First-principles data

HgZn₃S₂Se₂ in Amm2, No. 38, +2% biaxial strain in the (010) plane | GLLB-SC | theoretical smallest direct gap 1.437 eV
1T-tin(IV) sulfide | DFT-HSE06 | theoretical smallest direct gap 2.675 eV [measured: smallest direct gap 2.88 eV (optical measurement)]
wurtzite tin carbide | r2SCAN+rVV10 | theoretical smallest direct gap 1.049 eV
SnGe2N4 in Imma, +1% biaxial strain in the (001) plane | DFT-PBE | theoretical smallest direct gap 0.641 eV
titanium orthosilicate in Cc, No. 9, on the lattice of GeSiO4 | DFT-HSE06 | theoretical smallest direct gap 5.727 eV
HfZrGe₂O₈ in Pmmm, No. 47 | r2SCAN+rVV10 | theoretical smallest direct gap 1.868 eV
Ruddlesden–Popper Li₂SrNb₂O₇ in Cmcm, No. 63 | vdW-DF2 | theoretical smallest direct gap 1.763 eV
K₄AgAuBi₂ in C2/m, No. 12 | DFT-PBEsol | theoretical smallest direct gap 1.119 eV
Al2PAs in P-4m2 | MS2 | theoretical smallest direct gap 1.834 eV
AgTlTe in Pnma, No. 62 | HSE06@PBE | theoretical smallest direct gap 1.206 eV
La₂ScInO₆ in P4/mmm, No. 123 | DFT-PBEsol | theoretical smallest direct gap 2.270 eV
hafnium titanate in Pmn2₁, No. 31, -2.4% biaxial strain in the (010) plane | DFT (LDA) | theoretical smallest direct gap 3.887 eV
CdPTe₃ in C2/m, No. 12, +2.4% biaxial strain in the (001) plane | PBEsol+D3(BJ) | theoretical smallest direct gap 0.602 eV
Sn2SSe in Amm2 | DFT (LDA) (remark: doubtful: the k-points may have missed a band edge, or a crossing of bands) | theoretical smallest direct gap 0.574 eV
Ta₃Nb₃Br₁₆ in Cm, No. 8, +1% biaxial strain in the (001) plane, other dimensions held | rev-vdW-DF2 (remark: doubtful: the gap is so narrow that the bands may be crossed or inverted) | theoretical smallest direct gap 0.064 eV
SrSnS₂ in P2₁/c, No. 14, on the lattice of BaSnS2 | HSE06@PBE | theoretical smallest direct gap 1.906 eV
GaN, sheet | DFT-r2SCAN | theoretical smallest direct gap 2.888 eV
spinel magnesium thioaluminate | DFT-PBE | theoretical smallest direct gap 2.578 eV [measured: MgAl2S4 (Pnma): optical gap 4.33 eV (at 13 K, by optical absorption, on a single crystal)]
BiSi₂NbO₈ in I4̄m2, No. 119, +2.25% uniaxial strain along [001], other dimensions held | DFT-HSE06 | theoretical smallest direct gap 1.993 eV
CdZnPt2F12 in P-1 | HSE06@PBE | theoretical smallest direct gap 4.070 eV
ZnCdSe2 in P3m1, +3.6% biaxial strain in the (0001) plane, other dimensions held | DFT-HSE06 | theoretical smallest direct gap 1.550 eV [measured: unstrained ZnCdSe2 (alloy, F-43m): band gap 2.1 eV (experimental value quoted from Adachi's 2009 compilation)]
TiPtSi in F4̄3m, No. 216 | PBE0 | theoretical smallest direct gap 3.341 eV
monoclinic zinc tungstate, +2% biaxial strain in the (100) plane, other dimensions held | PBE0@PBE | theoretical smallest direct gap 5.316 eV
corundum-type indium(III) oxide, +3.6% biaxial strain in the (0001) plane | PW91 | theoretical smallest direct gap 0.806 eV [measured: unstrained In2O3 (bixbyite, Ia-3): optical gap 3.71 eV]
YSc₆InN₈ in C2/m, No. 12, +2.4% uniaxial strain along [001] | HSEsol | theoretical smallest direct gap 1.345 eV
WMoSe₄ in P6̄m2, No. 187, +0.5% biaxial strain in the (0001) plane | HSE06@PBE | theoretical smallest direct gap 1.911 eV [measured: unstrained WMoSe4 (alloy, P63/mmc): smallest direct gap 1.6 eV (80 K, reflectance)]
NaTl₃Li₄S₄ in P4̄3m, No. 215 | DFT-r2SCAN | theoretical smallest direct gap 1.686 eV
HZO in Pc, No. 7, -4.5% biaxial strain in the (001) plane, other dimensions held | HSE06@PBE | theoretical smallest direct gap 6.125 eV
Li₉P₂N in R3̄m, No. 166 | HSE06@PBE | theoretical smallest direct gap 2.225 eV
tetragonal magnesium fluoride | r2SCAN+D3(BJ) | theoretical smallest direct gap 8.143 eV [measured: band gap 12.4 eV (reflectance)]
strontium hafnate in R3m, No. 160 | GW (G₀W₀@PBE) | theoretical smallest direct gap 5.792 eV [measured: SrHfO3 (Pnma): band gap 6.1 eV (film, spectroscopic ellipsometry)]
Ga2S3 in R-3c | DFT-HSE06 | theoretical smallest direct gap 1.493 eV [measured: Ga2S3 (α, monoclinic, Cc): optical gap 3.44 eV]